Calculated properties

[PET-MAD-S 1.6 (machine-learned potential)] PdHf2As4 [No. 115]: lowest optical phonon at the zone centre (negative if imaginary) = 52.20 cm⁻¹
[HSE06 hybrid DFT] InTi2Te4 [No. 10]: calculated band gap = 0.00 eV
[LAK] CaF2-type Al2Pt: volume = 17.3 Å³/atom; vs lab value: volume = 17.20 Å³/atom (diffraction)
[MACE-MPA-0 (machine-learned potential)] Ru2LaSrGe2 [No. 99]: energy of formation = -0.59 eV/atom
[DFT-LDA] CoPt3 [Pmmn]: net moment = 0.73 μB/atom; vs lab value: Co0.25Pt0.75 (Pm-3m): saturation moment per atom = 0.7 μB
[r2SCAN meta-GGA] RhLiCs2F6 [No. 164], uniaxial [11-20] strain of +1%: energy relative to the unstrained cell = 0.031 meV/atom, uniaxial stress, positive in tension = 0.361 GPa
[WC] PtFe7 [No. 65], (010) biaxial strain, ε = +2%: net moment = 2.18 μB/atom
[GFN1-xTB (tight binding)] RuNb7 [No. 139]: bulk modulus = 118 GPa
[DFT-LDA] AlTa5 [No. 65] (remark: doubtful: it includes the strain energy of another functional's geometry): energy of formation = -0.04 eV/atom
[DFT (PBEsol)] FeLaSi2 [No. 63]: volume = 17.5 Å³/atom
[r2SCAN+D3(BJ)] C7H5Br2NO2 [No. 2], uniaxial [001] strain of +1.5%: longest distance from Br to its first shell of neighbours = 1.897 Å
[DFT-LDA] TlCs2Cl5 [No. 107], uniaxial [110] strain of -1.5%: mean electron mass = 0.44 m_e
[TM] TlZn2Y [No. 63]: density of states within about 0.2 eV of the Fermi level = 0.366 states/eV per atom
[HSE06 hybrid DFT] CdCu2GeSe2Te2 [No. 1]: calculated band gap = 0.76 eV
[r2SCAN+D3(BJ)] Hf2SSe3 [P3m1], -3% biaxial strain in the (0001) plane, other dimensions held: mean in-plane stress, positive in tension = -5.498 GPa
[r2SCAN meta-GGA] Cu2Ni6Ca3Ba [No. 160]: density of states within about 0.4 eV of the Fermi level = 0.626 states/eV per atom
[TM] Au8Cd3 [C2/m] (remark: doubtful: it includes the strain energy of another functional's geometry): energy of formation = -0.14 eV/atom
[rev-vdW-DF2] HfZrTiVS8 [P2/m], on the lattice of HfZrTiSnS8: density of states within about 0.4 eV of the Fermi level = 0.347 states/eV per atom, spin polarisation near the Fermi level = 69.81 %, largest spin moment on one atom = 1.114 μB
[r2SCAN meta-GGA] Cd2SiO4 [No. 139]: elastic constant C33 = 283.2 GPa, elastic constant C44 = 79.80 GPa, Poisson's ratio (Hill average) = 0.322, longitudinal speed of sound in a polycrystal = 6.615 km/s, transverse speed of sound in a polycrystal = 3.390 km/s, elastic Debye temperature = 516.1 K
[r2SCAN meta-GGA] C6H16I2N2Pd [No. 15], 2 GPa: mean electron mass = 1.05 m_e
[r2SCAN meta-GGA] Zn4BeMgS6 [No. 8], uniaxial [100] strain of -2%: mean electron mass = 0.25 m_e
[HLE17] AgBa2SbO6 [No. 87], uniaxial [001] strain of -1.2% (remark: doubtful): mean electron mass = 3.34 m_e
[r2SCAN meta-GGA] Bi3Sr4SbO14 [No. 12]: mean distance from the Sr site to its first shell of neighbours = 2.645 Å
[r2SCAN meta-GGA] HfAu2Cs2Se4 [No. 21]: volume = 31.1 Å³/atom
[PET-OMAD-S (machine-learned potential)] Cu3Zr5 [No. 123]: energy of formation = -0.13 eV/atom
[DD-RSH-CAM] corundum-type In2O3, under +6.75% shear between [1-100] and [11-20]: calculated band gap = 3.46 eV; vs lab value: unstrained In2O3 (corundum (α), R-3c): optical gap = 3.7 eV
[mTASK] C4H10Se [No. 4], 4 GPa: mean electron mass = 1.25 m_e
[r2SCAN meta-GGA] Pd3In2 [P-3m1]: calculated band gap = 0.00 eV
[HSE03] Ba2Ca2AsBiS [I4mm]: calculated smallest direct gap = 0.871 eV
[r2SCAN meta-GGA] L12 GaFe3, uniaxial [111] strain of +1.5%: volume = 12.3 Å³/atom; vs lab value: unstrained GaFe3 (Pm-3m): volume = 12.67 Å³/atom (diffraction)
[PBEsol+DMFT] Al5CoRu5Nb [No. 119]: calculated band gap = 0.00 eV
[DFT (PBEsol)] rock-salt HgO [No. 225], initially in the B1 phase: volume = 14.2 Å³/atom; vs lab value: HgO (Imm2): volume = 16.13 Å³/atom (diffraction)